{"compound": "SnAg₃", "space_group": "P6₃/mmc", "system": "under biaxial strain of -0.8% in the (101̄0) plane", "method": "PET-OMat-S (machine-learned potential)", "volume [Å³/atom]": 19.4, "expt.": "unstrained SnAg3 (Pmmn): volume = 18.49 Å³/atom (diffraction)"}
{"compound": "C₂H₅O₃Re", "space_group": "P2₁/c", "system": "under 6 GPa", "method": "PET-OMat-S+D3(BJ) (machine-learned potential)", "volume [Å³/atom]": 8.6, "expt.": "C2H5O3Re (P21/c) at ambient pressure: volume = 11.16 Å³/atom (150 K, diffraction)"}
{"compound": "Zr3SiN", "space_group": "Cmcm", "method": "DFT-PBEsol", "volume [Å³/atom]": 16.2}
{"compound": "Zr2WTi2C5", "space_group": "R-3m", "system": "R-3m order with 0% unlike pairs", "method": "DFT (r2SCAN)", "volume [Å³/atom]": 11.3}